Computed values

crystal & space group & theory & average volume per atom [Å3/atom] & experimental value \\
\hline
ScMn$_2$Co$_9$ & R$\bar{3}$m & r2SCAN meta-GGA & 12.6 & - \\
Y3ZnC & Pm-3m & r2SCAN meta-GGA & 23.3 & - \\
La$_2$Ir$_3$ZnAl$_4$ & P$\bar{4}$m2 & r2SCAN meta-GGA & 19.1 & - \\
Ti$_2$AuZn & Pmmm & r2SCAN meta-GGA & 16.1 & - \\
Pt$_4$AuZn$_5$ & P4/mmm & r2SCAN meta-GGA & 14.5 & - \\
Sc3Fe2Co7 & R-3m & r2SCAN meta-GGA & 13.5 & - \\
LaMgZn$_2$In & I$\bar{4}$m2 & r2SCAN meta-GGA & 22.5 & - \\
C8H22I6N2 & P-1 & r2SCAN+rVV10 & 13.4 & volume = 13.78 Å³/atom (100 K, diffraction) \\
Nb6ErCsBr18 & P-31c & r2SCAN+rVV10 & 28.3 & - \\
WNi$_4$Pt$_4$ & I4/mmm & r2SCAN meta-GGA & 13.4 & - \\
Zr$_2$Ni$_{17}$ & R$\bar{3}$m & r2SCAN meta-GGA & 11.7 & - \\
ScZr$_3$In$_4$ & P4/mmm & r2SCAN meta-GGA & 22.0 & - \\